Computed values

- SrH$_{2}$, (111)-oriented film, about 10 Å thick, with Cl for the outermost H: HSE06 calculated band gap 3.08 eV
- Pt$_{2}$TeS$_{3}$, ultrathin sheet: rSCAN (remark: doubtful: it includes the strain energy of another functional's geometry) energy of mixing from PtTe2 and PtS2 as such sheets 21.83 meV/atom
- PtNi$_{2}$, (110)-oriented film, about 8 Å thick ({100} on the underlying cubic axes), with Au for the outermost Pt: LDA calculated band gap 0.00 eV
- perovskite BaZrS$_{3}$, (001) surface, 10.4 Å film: HSE06@PBE calculated band gap 2.11 eV [measured: bulk BaZrS3 (distorted perovskite, Pnma): band gap 1.81 eV (ceramic, 300 K, photoluminescence)]
- Al4PAs3 in Pmm2, neutral Al-on-P antisite, under -2.4% of biaxial strain in the (001) plane, 32-atom cell: r2SCAN largest spin moment on one atom 0.008 μB
- MnFeGe$_{4}$, (100)-oriented film, about 9 Å thick, with Si for the outermost Ge: PBE density of states within about 0.2 eV of the Fermi level 0.609 states/eV per atom, spin polarisation near the Fermi level -21.21 %, largest spin moment on one atom 2.183 μB
- Fe$_{3}$Ni$_{5}$B$_{4}$ in Pm: SevenNet-l3i5 (machine-learned potential) energy of formation -0.29 eV per atom
- KRbTa$_{2}$O$_{6}$ in C2/m: SevenNet-l3i5 (machine-learned potential) shear modulus (Hill average) 26.53 GPa, Young's modulus (Hill average) 70.07 GPa, highest zone-centre vibration of the computed cell 851.1 cm⁻¹, energy of mixing from RbTaO3 and KTaO3 in the C2/m structure -1.705 meV/atom, Poisson's ratio (Hill average) 0.321, longitudinal speed of sound in a polycrystal 4.175 km/s
- L10 NiPt in P4/mmm, (101) surface, 13.0 Å film: PBE calculated band gap 0.00 eV [measured: bulk Pt0.5Ni0.5 (alloy, disordered fcc, Fm-3m): band gap 0 eV (a metal, no gap)]
- WMoS$_{2}$Se$_{2}$ in P3m1, neutral Se interstitial (Se$_{i}$), 24-atom cell: PBE+D3(BJ) largest shift of a host atom 1.764 Å
- c-BP, (110) surface, 9.6 Å film: HSE06 calculated band gap 1.29 eV [measured: bulk BP (F-43m): band gap 2.0 eV (298 K)]
- Ag$_{2}$Cu$_{2}$Al in I4mm, (110) surface, 4.2 Å film: r2SCAN (remark: doubtful: it includes the strain energy of another functional's geometry) surface energy 1.19 J/m²
- NbTiO$_{4}$ in I$\bar{4}$m2: SevenNet-0 (machine-learned potential) volume 12.7 Å³ per atom
- AlBAsSb in R3m, (11$\bar{2}$0) surface, 5.8 Å film: r2SCAN electron affinity 4.09 eV
- CdZn$_{2}$Te$_{3}$ in P3m1, (11$\bar{2}$0) surface, 8.9 Å film: PBEsol ionization potential 5.31 eV
- B1 SrO: SevenNet-l3i5 (machine-learned potential) volume 17.6 Å³ per atom [measured: volume 17.18 Å³/atom (diffraction)]
- TiGeO$_{4}$ in Cmmm: rigid-ion Morse (force field) volume 9.9 Å³ per atom
- HfZrRu$_{2}$Sb$_{2}$ in R3m, (11$\bar{2}$0) surface, 4.4 Å film: PBE (remark: doubtful: it includes the strain energy of another functional's geometry) surface energy 1.44 J/m²
- CoSi$_{2}$, (111)-oriented film, about 9 Å thick, with Ta for the outermost Si: PBE density of states within about 0.2 eV of the Fermi level 0.491 states/eV per atom
- La3SeS2 in Immm: PBE energy of formation -2.10 eV per atom
- B$_{3}$Al$_{2}$As$_{5}$ in C2, (100) surface, 16.5 Å film: HSE06@PBE electron affinity 3.45 eV
- Al2CS in R3m, Ge substituting for Al (3-fold site), 25% Ge: LDA calculated gap between filled and empty levels 0.000 eV
- B20 RuSi, neutral Ru antisite on the Si site (RuSi), 32-atom cell: PBE calculated gap between filled and empty levels 0.000 eV
- In in R-3m, neutral In interstitial, 27-atom cell: vdW-DF-cx (remark: doubtful: the cell, or its vacuum, may be too small for this result) density of states within about 0.4 eV of the Fermi level 0.475 states/eV per atom
- Ge$_{4}$S$_{3}$Se$_{5}$ in C2, (100) surface, 10.2 Å film: PBE mean distance to the nearest neighbour 2.315 Å, distance between the film's outermost nuclei 10.30 Å, shortest distance between two atoms 2.229 Å
- VTaO$_{4}$ in Cmmm, neutral vanadium vacancy (Vac$_{V}$), 24-atom cell, from the pure elements: PBE defect formation energy 3.04 eV
- SnPbSSe in Pmc2$_{1}$: rVV10 lattice constant a 4.272 Å, lattice constant b 4.392 Å, lattice constant c 11.95 Å
- TaMn$_{2}$Al in Fm$\bar{3}$m, (110) surface, 8.4 Å film: PBEsol work function 4.75 eV
- MgFeF$_{4}$ in Cmmm: WC net moment 0.67 μB per atom
- SnSiGeC in R3m: r2SCAN (remark: doubtful: it includes the strain energy of another functional's geometry) energy of mixing from SnSiGe2 and SnSiC2 in the R3m structure 124.5 meV/atom
- diamond-cubic Ge, substitutional P dopant (PGe), 3.12% P: PBE lattice constant a 5.768 Å, mean distance from the doped site to its 4 nearest neighbours 2.463 Å, change in volume per atom 0.374 %
- Ga$_{2}$PAs in P2, neutral Ga vacancy (VGa) (site 4 of 4), 32-atom cell, from the pure elements: LDA defect formation energy 3.76 eV